Computed values

DFT (r2SCAN) run on Er5GeS5 (C2/m) (remark: 4f moments left out) finished: net magnetic moment = 0.0 μB/atom
DFT (r2SCAN) run on PtSr4O6 (R-3c) finished: net magnetic moment = 0.0 μB/atom
hybrid DFT (HSE06) run on SrTlCl3 (Cmcm) finished: complexity factor of the electrons in HSE06 = 0.9, electron mass in HSE06, in the lightest direction = 0.611 mₑ, electron mass in HSE06, in the heaviest direction = 0.70 mₑ, least vertical distance from the electrons' band to the next, near its edge, in HSE06 = 0.58 eV, assured complexity factor of the electrons in HSE06 = 0.9, assured density-of-states mass of the electrons in HSE06 = 0.62 mₑ
r2SCAN+U run on WSrLiF8 (I-4) finished: density = 4.94 g/cm³, energy above competing phases = 11 meV/atom
DFT (PBEsol) run on double perovskite TaInCa2O6 finished: formation energy = -2.8 eV/atom
r2SCAN+DMFT at 600 K with no U on the anions run on Ti4MgN5 (Immm) finished: weight of the conductivity under 0.5 eV by DMFT, as a share of the bands' = 90 %, daylight transmittance of a metal's 10 nm film by DMFT = 74 %, solar absorptance of a flat surface by DMFT = 44.6 %, absorption coefficient at 5000 nm by DMFT = 47.7 per μm, reflectance at 5000 nm by DMFT = 94 %, paramagnet's gap in DMFT's optics = 0.0 eV
linear response in r2SCAN run on AlB (R3m) finished: electron-phonon coupling λ = 0.50
DFT (r2SCAN) run on Rh2CaO4 (Pnma) finished: volume = 11 Å³/atom; vs expt.: volume 10.48 Å³/atom (diffraction)